When Ba3Sc2Bi4 [C2/m] (+1.5% biaxial strain in the (100) plane) is calculated with PBEsol, the energy difference ΔE with respect to the unstrained lattice is 2.513 meV per atom and the mean in-plane stress σ∥ (positive = tensile) is 0.756 GPa.
We ran r²SCAN+D4 on C18H14O2Se2 [P-1] (-1.5% biaxial strain in the (001) plane) and found that its reciprocal of the direction-averaged inverse hole effective mass is 1.518 mₑ, its energy difference ΔE with respect to the unstrained lattice is 0.255 meV per atom and its mean in-plane stress σ∥ (positive = tensile) is -0.284 GPa.
When AgAu5P [P4/mmm] is calculated with OFR2, the cell volume per atom is 17.5 Å^3/atom.
When Ba2SrBr6 [P-62m] is calculated with DD-RSH-CAM, the calculated band gap is 5.89 eV.
When FeGaI6 [Cm] (at 2 GPa) is calculated with PBEsol0, the highest spin moment of any atom is 3.790 μB.
We ran HSE06 on In4BP3As2 [Imm2] and found that its calculated band gap is 0.80 eV.
We ran LC-ωPBE on C8H20AsLiO4 [C2/c] (at 6 GPa) and found that its net magnetization is 0.06 Bohr magnetons per atom.
When RbKNaSb [P-6m2] is calculated with PET-MAD-S 1.6+D3(BJ) (machine-learned potential), the θD from the mean sound velocity is 179.2 K.
When Ba2Zn2Pb [C2/c] is calculated with SOGGA (remark: doubtful: it includes the strain energy of another functional's geometry), the ΔHf is -0.27 eV atom⁻¹.
We ran r2SCAN on Co3Ni [R-3m] and found that its DOS near EF (about ±0.2 eV) is 0.855 states/eV per atom, its average electron speed at the Fermi level is 3.607 10⁵ m/s, its near-EF spin polarization is -70.60 % and its highest spin moment of any atom is 1.854 μB.
We ran PBEsol+D3 on HgAsP [I212121] and found that its DOS near EF (about ±0.2 eV) is 0.106 states/eV per atom.
We ran HSE06 on UIrAl [P-62m] and found that its DOS near EF (about ±0.2 eV) is 0.459 states/eV per atom, its near-EF spin polarization is 8.40 % and its highest spin moment of any atom is 1.928 μB. Measurements on it find an ordered moment of 0.93 μB (for U, give or take 0.1, at a low temperature, by neutron diffraction, on a single crystal).
When ordered HfMo0.5W0.5O5 [Pm] is calculated with r2SCAN, the unit-cell parameter a is 6.432 Å, the b-axis lattice constant is 3.763 Å, the lattice parameter c is 7.427 Å, the mass density is 7.360 g/cm^3, the mean nearest-neighbour (NN) spacing is 1.881 Å and the β (conventional cell) is 90.89 deg.
We ran PBEsol on ordered PbSnS0.5Se1.5 [P4mm] and found that its lowest zone-center optical phonon frequency (negative if imaginary) is 24.70 1/cm.
When body-centered cubic Ar is calculated with HSE06+D3, the calculated band gap is 10.16 eV. Experimentally, Ar (solid) has a band gap of 14.2 eV (between occupied and unoccupied single-particle bands).
We ran r2SCAN on YFe3 [R-3m] and found that its net magnetization is 1.63 Bohr magnetons per atom. In experiments on it, the saturation moment per atom is 1.25 μB.
When Ge2BiNbO6 [R3] is calculated with rev-vdW-DF2, the reciprocal of the direction-averaged inverse hole effective mass is 0.846 mₑ.
We ran HSE06 on ordered Sn0.5Ge0.5S0.5Te0.5 [Pm] (-3% uniaxial strain along [010]) and found that its calculated smallest valence-to-conduction band gap at the same k-point is 1.218 eV and its reciprocal of the direction-averaged inverse hole effective mass is 0.276 mₑ.
When MgLa3S [Pmmm] is calculated with HISS, the calculated band gap is 0.00 eV.
We ran PBEsol on Ag4Mg5Ga [P4/mmm] and found that its cell volume per atom is 17.9 Å^3/atom.
When FePdAl2 [P4/mmm] is calculated with PBEsol, the ΔHf is -0.67 eV atom⁻¹.
When hexagonal perovskite CsVCl3 is calculated with SCAN (remark: doubtful: it includes the strain energy of another functional's geometry), the ΔHf is -2.02 eV atom⁻¹.
When PtAuO2 [P2/m] is calculated with r2SCAN, the minimum first-shell coordination distance d_min of Au is 1.997 Å and the longest Au–neighbour distance in the first coordination sphere is 3.428 Å.
We ran optPBE-vdW on Ni5Si2 [C2/c] and found that its ΔHf is -0.40 eV atom⁻¹. In experiments on Ni5Si2 (P321), the formation enthalpy is -302 kJ/mol (298 K).